Compound & Space group & Case & lab value & Method & Remark & Result \\
\hline
SnBi₄S₇ (tin bismuth sulfide) & P3̄m1, trigonal & P_S (site 2 of 4), substitution level 1/21 & - & TASK & - & net spin moment of the cell 1 μB; largest spin moment on one atom 0.208 μB \\
(100)-oriented Sr₂NiO₃Cl surface & P4/nmm, tetragonal & thickness t = 3.8 Å & - & HSE06 & - & largest spin moment on one atom 0.956 μB \\
(112̄0)-oriented Sc₃HfC₂Sb₂ surface & P3m1, trigonal & thickness t = 8.4 Å & - & N12 & - & density of states within about 0.2 eV of the Fermi level 0.483 states/eV per atom \\
NbNi₂Te₂Se & P1̄, triclinic & neutral Se_Nb, simulation box of 36 atoms & - & BEEF-vdW & - & density of states within about 0.4 eV of the Fermi level 0.619 states/eV per atom \\
W₂NiP₃ (tungsten nickel phosphide) & C2/m, monoclinic & (100)-oriented surface, thickness t = 6.1 Å & - & r2SCAN+SOC & - & density of states within about 0.2 eV of the Fermi level 0.711 states/eV per atom \\
Hf2S & P63/mmc & (11-20) surface, 6.7 Å film & - & BEEF-vdW & - & work function 3.71 eV \\
ScSnF₅ (scandium tin fluoride) & C2/c, monoclinic & neutral V_Sn, simulation box of 28 atoms & - & HSE06 & - & calculated widest gap near the Fermi level 3.859 eV; calculated gap between filled and empty levels 3.859 eV \\
alpha-NiMoO₄ & C2/m, monoclinic & - & band gap = 2.2 eV, ordered moment = 1.62 μB (for Ni, 1.5 K, neutron powder diffraction) & HSE06 & - & calculated widest gap near the Fermi level 3.966 eV; calculated gap between filled and empty levels 3.966 eV; largest spin moment on one atom 1.733 μB \\
(010)-oriented Ag₂Cu₂TeO₆ surface & C2/m, monoclinic & thickness t = 13.2 Å & - & HSEsol & not the ground state & net magnetic moment 0.18 μB per atom \\
intermetallic Sc₂ZrIn & I4̄m2, tetragonal & - & - & MACE-MPA-0 (machine-learned potential) & - & shear modulus (Hill average) 40.44 GPa; Young's modulus (Hill average) 101.7 GPa; elastic constant C11 100.1 GPa; elastic constant C12 61.82 GPa; elastic constant C13 50.03 GPa; elastic constant C33 106.9 GPa \\
Y3O & P6322 & neutral O vacancy, 24-atom cell & - & LDA & - & density of states within about 0.4 eV of the Fermi level 1.180 states/eV per atom \\
(100)-oriented Rb₂NaZrOF₅ surface & I4mm, tetragonal & thickness t = 6.1 Å & - & PBEsol & - & electron affinity 1.73 eV \\
(010)-oriented intermetallic PdAu₆In₂ surface & C2/m, monoclinic & thickness t = 8.2 Å & - & r2SCAN+SOC & - & work function 4.76 eV \\
Ti4Co5Ir3 & Pm & - & - & MACE-MPA-0 (machine-learned potential) & doubtful: it relaxed to a cell whose proportions differ from the given one's by over 8% & shear modulus (Hill average) 64.82 GPa; Young's modulus (Hill average) 175.9 GPa; highest zone-centre vibration of the computed cell 259.9 cm⁻¹; energy of mixing from TiIr2 and TiCo2 in the Pnma structure -0.395 meV/atom; Poisson's ratio (Hill average) 0.357; longitudinal speed of sound in a polycrystal 5.113 km/s \\
monoclinic GaTe & C2/m, monoclinic & nanosheet, 1 monolayer & GaTe (C2/m): ionisation energy = 4.95 eV & PBE0@PBE & - & ionization potential 5.66 eV \\
Mn4NiAuN2 & P-6m2 & (11-20) surface, 4.2 Å film & - & PBEsol+DMFT & - & largest lasting moment of a d shell in the paramagnet 3.750 μB; largest instantaneous moment of a d shell 3.892 μB \\
VRuCoSi3 & R3m & - & - & OFR2 & - & density of states within about 0.4 eV of the Fermi level 0.589 states/eV per atom \\
HfRu2Ge & Fm-3m & (110) surface, 6.6 Å film & - & HSE12s & - & calculated band gap 0.00 eV \\
(100)-oriented stannite Cu₂CdGeS₄ surface & - & thickness t = 8.2 Å & - & PBEsol & - & ionization potential 5.75 eV \\
MgAcReO6 & P312 & - & - & SevenNet-0 (machine-learned potential) & - & shear modulus (Hill average) 33.09 GPa; Young's modulus (Hill average) 89.34 GPa; elastic constant C11 153.1 GPa; elastic constant C12 82.88 GPa; elastic constant C13 71.86 GPa; elastic constant C33 137.2 GPa \\
MgCd3Hg4Se8 & C2 & - & - & PBEsol & - & mean distance from Mg to its 4 nearest neighbours 2.618 Å; mean distance from Cd to its 4 nearest neighbours 2.668 Å \\
Mg2HfGa5 & I4/mmm & - & - & PET-OMAD-S (machine-learned potential) & - & lowest optical phonon at the zone centre (negative if imaginary) 79.70 cm⁻¹ \\
ZrW₂O₈ (zirconium tungsten oxide) & - & N_O (1-fold site) in a sheet, substitution level 1/24 & - & PBEsol & - & net spin moment of the cell 1 μB; largest spin moment on one atom 0.555 μB \\
Mg₂ScGe (magnesium scandium germanide) & P4/mmm, tetragonal & - & - & PBEsol & - & density of states within about 0.4 eV of the Fermi level 0.372 states/eV per atom \\